{"compound": "Ca3NH3", "space_group": "Pm-3m, cubic", "method": "hybrid DFT (HSE06)", "computed least direct gap [eV]": 3.90}
{"compound": "Zn2NCl", "space_group": "P21", "method": "DFT (r2SCAN)", "computed least direct gap [eV]": 2.64, "experimental value": "Zn2NCl (Pna21): band gap 3.21 eV"}
{"compound": "ordered Hf0.5Ti0.5O2", "space_group": "P2/c, monoclinic", "method": "DFT (r2SCAN)", "computed least direct gap [eV]": 3.78}
{"compound": "HfSe3", "space_group": "P21/m, monoclinic", "method": "hybrid DFT (HSE06)", "computed least direct gap [eV]": 1.37}
{"compound": "CeTiO4", "space_group": "P4/nbm, tetragonal", "method": "hybrid DFT (HSE06)", "computed least direct gap [eV]": 3.16}
{"compound": "NaAgAs2Te4", "space_group": "C2/m, monoclinic", "method": "hybrid DFT (HSE06)", "computed least direct gap [eV]": 0.80}
{"compound": "MoO2Cl2", "space_group": "Fmm2, orthorhombic", "method": "hybrid DFT (HSE06)", "computed least direct gap [eV]": 3.36}
{"compound": "ordered Ba0.5Ca0.5I2", "space_group": "P2/c, monoclinic", "method": "hybrid DFT (HSE06)", "computed least direct gap [eV]": 4.79}
{"compound": "Na2CdTiS4", "space_group": "I-4, tetragonal", "method": "hybrid DFT (HSE06)", "computed least direct gap [eV]": 3.31}
{"compound": "GaOCl", "space_group": "Pca21, orthorhombic", "method": "HSE06+D3", "computed least direct gap [eV]": 4.37, "density [g/cm³]": 3.42, "energy above competing phases [meV/atom]": -2}
{"compound": "KLiSe", "space_group": "P63/mmc", "method": "hybrid DFT (HSE06)", "computed least direct gap [eV]": 3.43}
{"compound": "sodalite-type Sr4Al6O12Te", "method": "hybrid DFT (HSE06)", "computed least direct gap [eV]": 3.76}
{"compound": "KTiO2F", "space_group": "Pmma", "method": "hybrid DFT (HSE06)", "computed least direct gap [eV]": 3.76}
{"compound": "Cs2TlSb3O6", "space_group": "C2", "method": "hybrid DFT (HSE06)", "computed least direct gap [eV]": 3.32}
{"compound": "AgNbO3", "space_group": "P4mm, tetragonal", "method": "hybrid DFT (HSE06)", "computed least direct gap [eV]": 3.14, "experimental value": "AgNbO3 (Pbcm): band gap 2.8 eV (polycrystal, UV-vis absorption)"}
{"compound": "Na2MgSnTe4", "space_group": "I-42m, tetragonal", "method": "hybrid DFT (HSE06)", "computed least direct gap [eV]": 1.34}